DFT results

Formula	Symmetry	Functional	Result	measured
yttrium aluminum boride (YAl$_2$B$_{28}$)	#1	r2SCAN meta-GGA	E(VB) − E(VB−1) 1.03 eV	-
strontium nickel palladium arsenide (SrNiPdAs$_2$)	#129	r2SCAN meta-GGA	V$_{zz}$(Sr) 1.13 ×10²¹ V/m²; (V$_{xx}$ − V$_{yy}$)/V$_{zz}$ at the Sr site 0.00; absolute value of the nuclear quadrupole coupling constant of strontium 8.36 MHz; max. NQR freq. (Sr) 1.39 MHz; V$_{zz}$(Ni) -0.91 ×10²¹ V/m²; (V$_{xx}$ − V$_{yy}$)/V$_{zz}$ at the Ni site 0.00	-
Fe$_{14}$IrZn intermetallic	#65	r2SCAN meta-GGA	net spin moment 2.38 μB/atom	-
RbCuGaF6	C2	HSE06 hybrid DFT	calculated E$_{gap}$ 4.72 eV	-
Zr4Co3Rh	R-3m	r2SCAN meta-GGA	nearest-neighbour bond length d(Zr–Co) 2.75 angstrom; nearest-neighbour bond length d(Zr–Rh) 2.81 angstrom	-
CsCl-type LuPd	Pm-3m	r2SCAN meta-GGA	cell volume per atom 19.9 Å3/atom	volume = 19.91 Å³/atom (diffraction)
ordered SrMg$_2$Sn$_{0.5}$Ge$_{1.5}$	#115	r2SCAN meta-GGA	Im ε$_{inter}$ at ħω = 0.5 eV 22; Im ε$_{inter}$ at ħω = 0.75 eV 7.3; Im ε$_{inter}$ at ħω = 1 eV 4.7; Im ε$_{inter}$ at ħω = 1.25 eV 4.4; Im ε$_{inter}$ at ħω = 1.5 eV 5.0; Im ε$_{inter}$ at ħω = 2 eV 12	-
CuIrSiS4	Imma	r2SCAN shifted to the HSE06 gap	RI at 589 nm (along a) 3.47; refractive index n$_b$ at 589 nm 3.45; refractive index for 589 nm light polarised parallel to the c-axis 3.42	-
IrGeAs	P21/c	r2SCAN meta-GGA	absolute value of the nuclear quadrupole coupling constant of arsenic 126 MHz; max. NQR freq. (As) 65.0 MHz	-
Y$_2$Mg$_2$Ag intermetallic	#139	r2SCAN meta-GGA	CIELAB lightness 84; CIE 1976 a* coordinate -5; CIELAB yellow-blue coordinate b* 8; CIE 1976 a,b chroma 10	-
strontium silicide (Sr$_5$Si$_4$)	#12	r2SCAN meta-GGA	single-crystal elastic constant C46 1.5 GPa	-
ScIr$_2$SiB	#107	r2SCAN meta-GGA	electronic density of states at the Fermi level N(E$_F$) 0.26 per eV per atom	-